Calculated properties

Hf3CN2 (space group P6322), (10-10) surface, 9.4 Å film / GGA-PBEsol / mean distance to the nearest neighbour 2.175 Å / distance between the film's outermost nuclei 7.749 Å / shortest distance between two atoms 2.061 Å
Cd3ZnSeS3 (space group Pmm2) / revTPSS (remark: doubtful: it includes the strain energy of another functional's geometry) / energy of mixing from Cd3ZnSe4 and Cd3ZnS4 in the Pmm2 structure 1.098 meV/atom
C5GeSi4Sn2 (space group Pm, monoclinic), Al substituting for Sn (4-fold site), 1/4 substitution / r²SCAN / lattice constant a 4.611 Å / lattice constant b 3.171 Å / lattice constant c 10.57 Å / mean distance from the doped site to its 2 nearest neighbours 2.128 Å / change in volume per atom -2.768 %
ordered In0.5Ga0.5Sb0.5As0.5 (space group R3m, rhombohedral), (11-20) face, 6.5 Å thick / GGA-PBEsol / mean distance to the nearest neighbour 2.546 Å / distance between the film's outermost nuclei 4.860 Å / shortest distance between two atoms 2.432 Å
zinc-blende CSn, (110) face, 7.2-Å-thick slab passivated with hydrogen / SevenNet-l3i5+D3(BJ) (machine-learned potential) / surface energy relative to the bulk and H2 molecules 0.068 J/m²
4H-ZnS (space group P63mc), (10-10) surface, 16.7 Å film / r²SCAN / ionization energy 6.07 eV; vs measured: ZnS (phase not stated): ionisation energy 7.5 eV (photothreshold)
La3Sc (space group Pm-3m, cubic) / r²SCAN / density of states within about 0.4 eV of the Fermi level 1.389 states/eV per atom
F4Pb (space group I4/mmm, tetragonal), neutral F vacancy (2-fold site), lead-rich, 25 atoms/cell / LDA (remark: doubtful: it includes the strain energy of another functional's geometry) / formation energy 0.47 eV
CsCl-type SiRu (space group Pm-3m), (110) surface, 4.1 Å film / r²SCAN / work function 4.79 eV
CSi7 (space group R3, rhombohedral), Al substituting for Si (site 2 of 3), 1/28 substitution / GGA-PBEsol / density of states within about 0.4 eV of the Fermi level 0.165 states/eV per atom
Se (space group Pm-3m, cubic) / PET-OMat-S (machine-learned potential) / volume 22.8 Å³ per atom; vs measured: Se (P21/c): volume 30.13 Å³/atom (diffraction)
InGaAl2Se6 (space group R3), neutral Se vacancy (site 1 of 2), 30-atom cell, from the pure elements / r²SCAN / formation energy 2.12 eV
Cu2Ni (space group Immm, orthorhombic), (010) face, 7.2 Å thick / GGA-PBE / work function 4.69 eV
ordered Ag2Se0.5Te0.5 (space group Pc, monoclinic) / GGA-PBEsol (remark: without LO-TO splitting) / highest zone-center phonon 163 cm⁻¹
MnSe (space group C2/m), neutral N interstitial, under +2% of biaxial strain in the (11-20) plane, 36-atom cell, Se-rich / LDA (remark: doubtful: it includes the strain energy of another functional's geometry) / formation energy 0.90 eV
PdPtSi2 (space group Pmc2_1, orthorhombic), (010) face, 18.2 Å thick / GGA-PBE / work function 4.77 eV